C40 Si₂V, (101̄0) biaxial strain, ε = -4.5% | r2SCAN | mean atomic volume 11.6 Å³ per atom [experimental value: unstrained Si2V (P6422): volume = 12.82 Å³/atom (diffraction)]
PtS₂Se₂Sn, 2D form, +2.4% equibiaxial in-plane strain | PET-OMAD-S (machine-learned potential) | E_strained − E_unstrained 11.59 meV atom⁻¹ | mean normal membrane stress (tension positive) 1.922 N/m
Al₂In₂S₃Se in Pm, (010) in-plane biaxial strain of +1.5%, no out-of-plane cell relaxation | PBEsol | calculated lowest direct band-gap energy E_dir 1.863 eV
Cu₃Ni₃Sn₂ in R3̄m, under 10 GPa | r2SCAN | density of electronic states g(E) within roughly 0.2 eV on either side of the Fermi level 0.383 states/eV per atom